First-principles data

In the lab, CrN (Fm-3m) shows a bulk modulus of 257 GPa (powder, 300 K, synchrotron X-ray diffraction in a large-volume press). When cubic CrN is calculated with revPBE (remark: not the ground state), the incompressibility is 202 GPa.
When cubic Si$_{5}$Ge$_{3}$ (space group No. 215) is calculated with DFT-r2SCAN, the Hill shear modulus is 65.01 GPa, the Hill Young's modulus E$_{H}$ is 156.4 GPa, the C$_{11}$ is 153.7 GPa, the C$_{12}$ is 54.61 GPa and the C$_{44}$ is 78.01 GPa.
We ran SevenNet-l3i5 (machine-learned potential) on tetragonal Hf$_{2}$ZrSnO$_{8}$ (space group No. 115) and found that its enthalpy of formation is -2.94 eV atom⁻¹.
When hexagonal Ca$_{2}$Hg$_{2}$CS (space group No. 174) is calculated with DFT-PBE, the atomic volume is 21.4 A^3/atom.